Calculated properties

Calculations on Hf2Ge in No. 140 (-1.2% isotropic strain within the (001) plane) with BLYP yield a V/N of 20 A^3/atom.

Calculations on AlBP2 in P3m1 with PET-OMAD-S (machine-learned potential) yield a formation enthalpy of -0.2 eV atom⁻¹.

With HSEsol, we obtain for PbH2 in No. 136 a computed E_g of 0.0 eV.

Calculations on RuSi in No. 198 (fixed FeSi cell) with PBEsol yield an average nearest-neighbor distance of 2.284 angstrom and an average distance from the Ru site to its 13 nearest neighbors of 2.521 angstrom.

Calculations on alpha-Sn in Fd-3m with PBEsol (remark: without LO-TO splitting) yield a top zone-centre optical mode of 182 cm^-1. Experiment gives Sn (alpha-Sn, diamond structure, Fd-3m) a highest zone-centre phonon of 197 cm⁻¹ (film, Raman spectroscopy).

Calculations on CaC2-type LaC2 (+2.4% isotropic strain within the (001) plane) with r2SCAN+SOC yield a V/N of 18 A^3/atom. In experiments on unstrained LaC2 (I4/mmm), the volume is 16.95 Å³/atom (diffraction).

With PBEsol, we obtain for SnTe in No. 160 a V/N of 31 A^3/atom. In experiments on SnTe (Fm-3m), the volume is 31.11 Å³/atom (diffraction).

With PBEsol, we obtain for Nb3CN2 in No. 139 (remark: without LO-TO splitting) a top zone-centre optical mode of 648 cm^-1.

With PBEsol, we obtain for Ti2CS MAX phase (-2% isotropic strain within the (0001) plane) a computed E_g of 0.0 eV. Experimentally, unstrained Ti2CS (MAX phase, P63/mmc) has a band gap of 0 eV (a metal, no gap).

Calculations on TiTaAl2 in Pmmm with r2SCAN (remark: without LO-TO splitting) yield a top zone-centre optical mode of 319 cm^-1.

Calculations on ScInN2 in No. 123 with PET-OMat-S (machine-learned potential) (remark: without LO-TO splitting) yield a top zone-centre optical mode of 499 cm^-1.

With PBEsol, we obtain for Na3As-type Na3P (-1% isotropic strain within the (0001) plane) a frequency of the lowest Γ-point optical mode (negative values denote imaginary frequencies) of 85.26 cm^-1.